{"compound": "1T-PtS2", "space_group": "P-3m1", "system": "(10-10) plane strained biaxially by -3%", "method": "GFN1-xTB (tight binding)", "volume [Å³/atom]": 16.5, "experiment": "unstrained PtS2 (P-3m1): volume = 18.26 Å³/atom (diffraction)"}
{"compound": "MoPt2-type VPt2", "space_group": "Immm", "system": "(001) plane strained biaxially by +2%", "method": "PET-MAD-S 1.6 (machine-learned potential)", "volume [Å³/atom]": 14.7, "experiment": "unstrained VPt2 (Immm): volume = 14.39 Å³/atom (diffraction)"}
{"compound": "MgO", "space_group": "F-43m", "method": "PET-MAD-S 1.6 (machine-learned potential)", "volume [Å³/atom]": 11.9, "experiment": "MgO (Fm-3m): volume = 9.34 Å³/atom (296 K, diffraction)"}
{"compound": "Na2SnZrSe4", "space_group": "P2/m", "method": "SevenNet-l3i5 (machine-learned potential)", "volume [Å³/atom]": 25.9}
{"compound": "Al2PSb", "space_group": "P3m1", "method": "PBEsol+D3", "volume [Å³/atom]": 24.2}
{"compound": "Zr3Ga", "space_group": "P63/mmc", "method": "TPSS", "volume [Å³/atom]": 20.4}
{"compound": "Sr2HfO4", "space_group": "Pbam", "method": "CAM-B3LYP", "volume [Å³/atom]": 15.0}
{"compound": "TiTaW2", "space_group": "F-43m", "method": "DFT (PBEsol)", "volume [Å³/atom]": 16.1}